Simulation summary

Compound & Symmetry & Case & Theory & Theoretical band gap [eV] & lab value \\
\hline
Ba$_{6}$HfO$_{8}$ & Fm$\bar{3}$m, cubic & - & HSEsol & 3.76 & - \\
BeP$_{4}$Si$_{2}$Zn & I$\bar{4}$, tetragonal & - & TASK & 1.96 & - \\
As$_{3}$Cd$_{2}$GePSi & P1, triclinic & lattice fixed to that of Zn$_{2}$SiGePAs$_{3}$ & HSE & 1.87 & - \\
GeSr$_{2}$ & Fm$\bar{3}$m, cubic & - & B3LYP & 1.31 & - \\
Bi$_{2}$CsF$_{7}$ & Cmmm, orthorhombic & +1.5% axial strain in the [001] direction & DD-RSH-CAM & 7.10 & - \\
CsKBi2O4 & C2 & - & HSE & 3.18 & - \\
S$_{2}$Sb$_{2}$Se & R$\bar{3}$m, rhombohedral & - & optB86b-vdW & 0.33 & S2Sb2Se (alloy, Pnma): band gap 1.42 eV (film, optical transmission) \\
AsBaFZn & P4/nmm, tetragonal & - & HSE & 1.02 & - \\